Simulation summary

monoclinic Pb4 S4 Se1 Sn1 [Cm, No. 8], neutral S vacancy (site 1 of 4), 30-site supercell
functional: r2SCAN0
computed width of the largest electronic gap close to E_F: 1.349 eV
computed ε(lowest unoccupied) − ε(highest occupied): 1.349 eV

tetragonal Al4 Co1 Rh3 [P4/mmm, No. 123], neutral O interstitial, 32-atom supercell, referenced to the pure elements
functional: GGA-PBEsol
formation energy E_f: 0.67 eV

InGa2AlAs4 [I-42m]
functional: r²SCAN
lattice parameter a: 5.775 Å
c: 11.56 Å

Pb5CdS3Se3 [Pmm2], I substituting for S (site 1 of 3), 1 in 6
functional: optB88-vdW
remark: doubtful: it includes the strain energy of another functional's geometry
ΔE_sub: 0.75 eV

orthorhombic Ge2 Rh2 U1 [Cmme, No. 67], As incorporated on the Ge sublattice (5-fold site), 1/12 substitution
functional: GGA-PBEsol
remark: not the ground state
ΔE_sub: -0.23 eV

tetragonal In1 K1 Te2 [I4/mcm, No. 140]
functional: PET-OMAD-S (machine-learned potential)
average volume per atom: 33.3 Å3/atom
expt.: volume = 33.53 Å³/atom (diffraction)

orthorhombic Al1 Ga3 In1 Ir1 Nd1 [Fmmm, No. 69]
functional: r²SCAN
remark: not the ground state
computed VBM–CBM gap: 0.00 eV

tetragonal Cd2 Hg1 Se4 Sn1 [I-4, No. 82]
functional: HSE
energy relative to the composition-weighted average of SnHg3Se4 and SnCd3Se4 in their I-42m forms: 2.044 meV atom⁻¹